ordered Cd$_{0.5}$Mg$_{0.5}$BrI (Pmm2) (shear strain of +1.2% between the [010] and [001] directions) was studied in HSE06@PBE, where its calculated lowest direct band-gap energy E$_{dir}$ equals 3.352 eV.
Within DFT (PBEsol), CoNi$_{3}$Si$_{4}$ (R3) (under uniaxial strain of +1% in the [0001] direction) is found to have an average Poisson strain of -0.318 %.
Cs$_{2}$HfCl$_{6}$ (Fm$\bar{3}$m) was studied in PET-OMat-S+D3(BJ) (machine-learned potential) (remark: without LO-TO splitting), where its top zone-centre optical mode equals 322 cm⁻¹.
MgGa$_{2}$Se$_{4}$ (I$\bar{4}$2m) was studied in DFT (PBE), where its CBM effective mass equals 0.14 m_0.
Within MACE-MPA-0 (machine-learned potential), δ-TiN is found to have a formation energy from the elements of -1.8 eV/atom. When TiN (Fm-3m) is measured, the formation enthalpy is -80.5 kcal/mol (face-centred cubic).
Al$_{4}$Ga$_{3}$As$_{7}$ (R3m) (shear strain of +1.5% between the [1$\bar{1}$00] and [0001] directions) was studied in DFT (r2SCAN), where its CBM effective mass equals 0.09 m_0.
Within PW91, ordered InP$_{0.5}$As$_{0.5}$ (Cm) is found to have a calculated E$_{gap}$ of 0.0 eV.
Within DFT (PBEsol), CeTe (Fm$\bar{3}$m) (+1.5% (001) biaxial strain, out-of-plane dimension fixed) is found to have a total magnetic moment per atom of 0.5 μ_B/atom.
Within PET-OMat-S (machine-learned potential), SiNb2N3 (P-3m1) is found to have a Voigt–Reuss–Hill shear modulus of 151.2 GPa, a VRH Young's modulus of 384.5 GPa, a c$_{11}$ of 491.5 GPa, a c$_{12}$ of 220.7 GPa, a c$_{13}$ of 141.0 GPa and a c$_{33}$ of 536.5 GPa.
BaTiGe (P4/nmm) ((001) biaxial strain, ε = +0.8%) was studied in revPBE, where its density of states N(E) averaged over approximately E$_{F}$ ± 0.2 eV equals 1.182 states/eV per atom.
Within DFT (PBEsol), AuC$_{6}$ (P6/mmm) (remark: doubtful) is found to have a cell parameter along the c axis of 5.427 Å.
Within PBE+D3(BJ)-ATM, w-BN is found to have a calculated lowest direct band-gap energy E$_{dir}$ of 8.298 eV. Experimentally, BN (hexagonal (layered), P63/mmc) has a smallest direct gap of 6.42 eV (film, 300 K, photocurrent excitation spectroscopy).
Within DFT (PBE), ZnAg2Ge (Fm-3m) is found to have a density ρ of 8.329 g/cm^3, an average nearest-neighbor distance ⟨d$_{NN}$⟩ of 2.840 Å, a lattice parameter along the a axis of 6.558 Å and an average of the 8 shortest interatomic distances from the Zn site of 2.840 Å.
Within DFT (r2SCAN), Zn4S3Te (Cm) (remark: doubtful) is found to have a harmonic mean of the directional hole effective masses of 0.374 m_0.
Within HSE06@PBE, zinc-blende InP (F$\bar{4}$3m) ((001) biaxial strain, ε = +2%) is found to have a calculated lowest direct band-gap energy E$_{dir}$ of 0.829 eV. In the lab, unstrained InP (F-43m) shows a band gap of 1.41 eV.
Within DFT (PBEsol), CdSnS$_{2}$ (P4/mmm) is found to have a density of states N(E) averaged over approximately E$_{F}$ ± 0.2 eV of 0.188 states/eV per atom.
ordered In$_{0.25}$Ga$_{0.75}$Sb (Pm) (under uniaxial strain of -4.5% in the [001] direction) was studied in DFT (PBE), where its volume per atom equals 31 Å3/atom.
WHfS$_{4}$ (P$\bar{6}$m2) ((0001) biaxial strain, ε = +0.8%) was studied in hybrid DFT (HSE06) (remark: doubtful: the step to a band edge, which was taken from another method's bands, may not hold here), where its calculated E$_{gap}$ equals 0.0 eV.
2H-SiC was studied in GW (G0W0 from PBE), where its calculated lowest direct band-gap energy E$_{dir}$ equals 4.936 eV. In the lab, SiC (3C, F-43m) shows a smallest direct gap of 6.0 eV (298 K).
Within DFT (PBEsol), tetragonal BaZnVO4 (I4mm, #107) is found to have a density of states N(E) averaged over approximately E$_{F}$ ± 0.2 eV of 0.385 states/eV per atom.
Within revPBE, wurtzite GaN is found to have a calculated lowest direct band-gap energy E$_{dir}$ of 1.681 eV. Measurements on it find a band gap of 3.44 eV (2H, direct).
monoclinic WO3 (P21/c) was studied in DFT (PBE), where its lattice parameter along the a axis equals 7.731 Å, its lattice constant b equals 7.569 Å, its cell parameter along the c axis equals 7.845 Å, its density ρ equals 6.709 g/cm^3, its average nearest-neighbor distance ⟨d$_{NN}$⟩ equals 1.814 Å and its conventional unit-cell parameter β equals 90.00 deg. Experimentally, it has a = 7.297, b = 7.528, c = 7.68 Å (monoclinic, powder, P21/n setting, XRD Rietveld refinement, on the paper's own axes) and a density of 7.16 g/cm³.
Within PET-OMat-S (machine-learned potential), WRu (P4/mmm) (on the lattice of NbRu) is found to have a c$_{11}$ of 186.6 GPa, a c$_{12}$ of 195.7 GPa, a c$_{13}$ of 240.4 GPa, a c$_{33}$ of 253.4 GPa and a c$_{44}$ of 90.31 GPa.
Within DFT (PBE), WC-type CrC (P$\bar{6}$m2) is found to have a density of states N(E) averaged over approximately E$_{F}$ ± 0.2 eV of 0.335 states/eV per atom and a Fermi velocity averaged over the Fermi surface of 3.610 10⁵ m/s.
wurtzite Si$_{0.5}$Ge$_{0.5}$ (P6$_{3}$mc) was studied in GFN1-xTB (tight binding), where its Voigt–Reuss–Hill shear modulus equals 37.78 GPa, its VRH Young's modulus equals 97.17 GPa, its energy relative to the P$\bar{3}$m1 phase equals 5.68 meV atom⁻¹, its ν$_{VRH}$ equals 0.286 and its empirical Vickers hardness estimate equals 5.705 GPa.
Within DFT (PBEsol), Hf2SnGeO8 (Cmmm) (+1% biaxial strain in the (001) plane) is found to have a minimum optical phonon frequency ω$_{min}$ at the Γ point (imaginary modes negative) of 87.36 cm⁻¹, a mean electronic dielectric constant ε$_{∞}$ of 4.624 and a mean long-wavelength refractive index of 2.150.
Bi$_{4}$AsO$_{4}$Br (C2/m) (under uniaxial strain of -3% in the [100] direction) was studied in DFT (PBE), where its volume per atom equals 20 Å3/atom.
Co2Pt2SiGe (P-6m2) was studied in DFT (r2SCAN) (remark: doubtful), where its formation energy from the elements equals -0.3 eV/atom.
SrHgPI (Pmm2) was studied in MACE-MPA-0 (machine-learned potential), where its bulk modulus K equals 22 GPa.
InAlTe3 (R-3) was studied in DFT (PBEsol) (remark: doubtful), where its density of states N(E) averaged over approximately E$_{F}$ ± 0.2 eV equals 0.022 states/eV per atom.
Within DFT (PBE), SrTiO$_{3}$ (Amm2) (under uniaxial strain of -1.5% in the [001] direction) (remark: without LO-TO splitting) is found to have a top zone-centre optical mode of 533 cm⁻¹. Measurements on unstrained SrTiO3 (cubic perovskite, Pm-3m) find a highest zone-centre phonon of 546 cm⁻¹ (earlier experimental reports).
Within DFT (PBEsol), TiSn$_{3}$O$_{6}$ (P4/mmm) is found to have a formation energy from the elements of -1.8 eV/atom.